Calculated properties

| Crystal | Symmetry | Case | Theory | Remark | Top optical phonon [cm⁻¹] | observed |
|---|---|---|---|---|---|---|
| CoRhCaP<sub>2</sub> | I-4m2, #119 | +1.5% shear deformation between [110] and [001] | PBEsol | without LO-TO splitting | 376 | - |
| Mo<sub>3</sub>N | P-6m2, #187 | - | r²SCAN | doubtful; without LO-TO splitting | 540 | - |
| Sr2TeI2 | P-3m1 | +1% biaxial strain in the (0001) plane | vdW-DF-cx | without LO-TO splitting | 155 | - |
| MgBaAsBr | P4/nmm, #129 | -2% isotropic strain within the (110) plane | r²SCAN | without LO-TO splitting | 275 | - |
| CdSiF<sub>6</sub> | Fm-3m, #225 | - | HSE06 | without LO-TO splitting | 726 | - |
| Zn<sub>2</sub>SiGeSe<sub>6</sub> | R3, #146 | +0.75% uniaxial strain parallel to [0001] | r²SCAN+D3(BJ) | without LO-TO splitting | 361 | - |
| LaCuO3 | R-3c | +2.4% uniaxial strain along [11-20] | MACE-MPA-0 (machine-learned potential) | without LO-TO splitting | 490 | - |
| LaTeF | P-6m2, #187 | - | PET-OMAD-S (machine-learned potential) | without LO-TO splitting | 263 | - |
| LiAg<sub>2</sub>AsSe<sub>4</sub> | I-4, #82 | - | PBEsol | without LO-TO splitting | 353 | - |
| zinc blende BP | F-43m, #216 | +4.5% shear deformation between [110] and [001] | SevenNet-0 (machine-learned potential) | without LO-TO splitting | 576 | unstrained BP (zinc blende, F-43m): highest zone-centre phonon 794 cm⁻¹ (300 K, Raman scattering) |
| RbBrF<sub>2</sub> | P6<sub>3</sub>/mmc, #194 | - | PBEsol | without LO-TO splitting | 508 | - |
| Ba2Mg2O2SeTe | P3m1 | - | r²SCAN | without LO-TO splitting | 638 | - |
| ordered Sn<sub>0.375</sub>Si<sub>0.125</sub>Ge<sub>0.5</sub> | Amm2, #38 | -0.5% isotropic strain within the (100) plane | PBEsol | without LO-TO splitting | 333 | - |
| Mg<sub>4</sub>KP<sub>3</sub> | R-3m, #166 | - | PBEsol | without LO-TO splitting | 397 | - |
| 1T-PtS<sub>2</sub> | P-3m1, #164 | +1.5% isotropic strain within the (10-10) plane | r²SCAN+D3(BJ) | without LO-TO splitting | 342 | PtS2 (P-3m1): highest zone-centre phonon 343 cm⁻¹ (film, Raman) |
| MoSi<sub>5</sub>C<sub>6</sub> | P3m1, #156 | - | HSE06 | without LO-TO splitting | 923 | - |